rock salt CHf, (110)-plane biaxial strain: +1.5%; MACE-MPA-0 (machine-learned potential); volume: 13 Å3/atom
BaZrS2 [R-3m], +0.75% uniaxial strain along [1-100]; PBE; volume: 24 Å3/atom
ZnGeO2 [Cmc21], at 1.5 GPa; rev-vdW-DF2; volume: 12 Å3/atom
cubic Nb3Sn [Pm-3m]; r2SCAN; volume: 19 Å3/atom [experiment: Nb3Sn (Pm-3n): volume = 18.64 Å³/atom (diffraction)]
lonsdaleite-type Sn; LAK; volume: 38 Å3/atom [experiment: Sn (I41/amd): volume = 27.05 Å³/atom (diffraction)]
orthorhombic Ge6NbTi2 [C222], (010)-plane biaxial strain: -1%; TPSS; volume: 16 Å3/atom
YScAlN3 [P3m1], +0.5% biaxial strain in the (0001) plane; PBE; volume: 12 Å3/atom
orthorhombic CIn2Pt10Se [Pmmm]; PBE; volume: 16 Å3/atom
rhombohedral B2NP [R3m]; PET-OMAD-S (machine-learned potential); volume: 9 Å3/atom
high tridymite (O2Si), external pressure of 6 GPa; MACE-MPA-0 (machine-learned potential); volume: 17 Å3/atom [experiment: O2Si (P63/mmc) at ambient pressure: volume = 15.23 Å³/atom (diffraction)]
cubic Fe2Th [Fd-3m]; r2SCAN (remark: doubtful); volume: 17 Å3/atom [experiment: Fe2Th (I4/mmm): volume = 26.69 Å³/atom (diffraction)]
orthorhombic O6Pb2SnZr [Pmm2], (001)-plane biaxial strain: -0.5%; PBE; volume: 14 Å3/atom
B3P2As [I-4m2], +0.5% uniaxial strain along [100]; MACE-MPA-0+D3(BJ) (machine-learned potential); volume: 12 Å3/atom
tetragonal O6RuSr2Zr [I4/m], +0.8% uniaxial strain parallel to [001]; MACE-MPA-0 (machine-learned potential); volume: 14 Å3/atom
orthorhombic Co6MgNaSi4 [Imm2]; PBE; volume: 13 Å3/atom
rhombohedral ordered In0.5Ga0.5AlSe3 [R3], +1% uniaxial strain parallel to [11-20]; PET-MAD-S 1.6 (machine-learned potential); volume: 22 Å3/atom